Y7MnIn8Te16 in R-3m by HSEsol => crystal density 5.91 g/cm^3, energy relative to the most stable decomposition products 39 meV per atom
NbGa3 in I4/mmm, dilute Sn solute by r²SCAN => Sn solution enthalpy 0.93 eV, tin solution energy E_sol at saturation 0.93 eV, change in supercell volume due to one Sn atom 7.6 Å³, binding energy between a vacancy and a solute Sn atom 0.48 eV
PtB in R-3m, interstitial S (S_{i}) by r²SCAN => change in cell volume induced by one extra sulfur atom 27.9 Å³, M_tot(host cell + one S atom) − M_tot(host cell) 0.00 μB
NdAuIn in P-62m by r²SCAN => enthalpy of formation -0.9 eV per atom
KRh4As12 in Im-3, (100) surface by r²SCAN+rVV10 => specific surface energy 1.1 J/m²
LaTaSi3 in P63/mmc by r²SCAN => magnetization M 0.0 μ_B/atom
Ag6InSb in Pmm2 by r²SCAN => bulk modulus B0 88 GPa
Hf2Ni2Pd in P4/mbm, (001) surface by r²SCAN (remark: on the Hf side of (001), next to Hf, at a higher saddle than the lowest, with the bond at 1.23 Å) => ETS(H2O dissociation, r²SCAN) -0.746 eV
PrFeCo4 in P-6m2 by r²SCAN => enthalpy of formation 0.0 eV per atom
Zn2Te3O8 in C2/c by r²SCAN => magnetization M 0.0 μ_B/atom
Hg2In2S in R-3m, (01-15) surface by r²SCAN+rVV10 => work function Φ 4.0 eV
SrTiSi2O7 in P21/c by r²SCAN+rVV10 => G-modulus 64 GPa, elastic modulus (E) 164 GPa
Zn15Ti16SnO48 in R3 by r²SCANh => theoretical E_gap 1.0 eV
Ti2CN in R-3m by PBEsol => theoretical E_gap 0.0 eV
Li2TiBr6 in R-3 by r²SCAN with spin-orbit coupling => relative weight of the Rashba component in the r2SCAN conduction-band-edge spin texture 0.00 %, valley splitting at the valence band maximum (r2SCAN) 0.000 meV
Sc2SiTe in I41/amd, (001) facet by r²SCAN+rVV10 => work function Φ 4.2 eV
Ca3PbS4 in Pmmm, (010) facet by HSE06, as a correction to r²SCAN+rVV10 (remark: from the mean of two faces 0.5 eV apart) => ionization energy of the lowest-energy surface (HSE06) 4.49 eV, electron affinity (EA) from the HSE06 hybrid functional 1.91 eV
Mg3HgZn12Te16 in I-4m2, (001) facet by r²SCAN => specific surface energy 0.4 J/m²
CdTi3N2 in P63/mmc, (10-12) surface by r²SCAN => specific surface energy 1.9 J/m²
Mg2OS in Pmmn by a hybrid's calculation of manganese's light (HSE06 ΔSCF on r²SCAN+U's structure, scaled to measurement) => Mn²⁺ emission energy 1.818 eV
scheelite ZrGeO4 by HSE06 => theoretical E_gap 5.8 eV
Pr3CuSi3 in Imm2 by PBEsol => crystal density 6.08 g/cm^3, energy relative to the most stable decomposition products 17 meV per atom, electronic DOS g(EF) 0.89 per eV per atom
SbPO4 in P21/m by G0W0 with spin-orbit coupling => theoretical E_gap 6.3 eV
YAgGe in P-62m by r²SCAN => crystal density 7.22 g/cm^3, energy relative to the most stable decomposition products -69 meV per atom, cohesive energy per atom 4.34 eV per atom, electronic DOS g(EF) 0.10 per eV per atom
U3Ni2Si7 in Pm by r²SCAN => maximum local moment m_max 2.29 μB, saturation magnetic polarisation Js 0.00 T, spin polarization ratio at the Fermi energy (absolute value) 0.00 %, energy by which FM order is favored over the best competing order -25 meV per magnetic atom
Cu2CdGeTe3Se in Cm, Nb-on-Cu substitution (NbCu) by r²SCAN+rVV10, against HSE06's band edges => deepest defect energy level (above the VBM or below the CBM, whichever is closer) 0.30 eV, defect luminescence band maximum 0.26 eV, defect capture barrier Eb (classical) 0.18 eV
Cs2Mo3As3 in P-6m2 by r²SCAN => crystal density 5.68 g/cm^3, energy relative to the most stable decomposition products -28 meV per atom, cohesive energy per atom 3.80 eV per atom, electronic DOS g(EF) 0.37 per eV per atom
Hf3SiC2 in P63/mmc, (0001) facet by r²SCAN => specific surface energy 2.5 J/m²
CaCu5-type LaNi5 in P6/mmm by r²SCAN => maximum local moment m_max 0.49 μB, saturation magnetic polarisation Js 0.25 T, spin polarization ratio at the Fermi energy (absolute value) 56 %, energy by which FM order is favored over the best competing order 25 meV per magnetic atom
Y4Ga2O in I4/mmm, (112) facet by r²SCAN => work function Φ 3.8 eV
ilmenite ZnSnO3 by r²SCAN, averaged at 300 K, over all directions => average effective mass of holes 3.44 mₑ
NH4(HF)3F in R3c by r²SCAN+rVV10 => cell volume per atom 8 Å³ per atom [experiment: volume = 8.76 Å³/atom (diffraction)]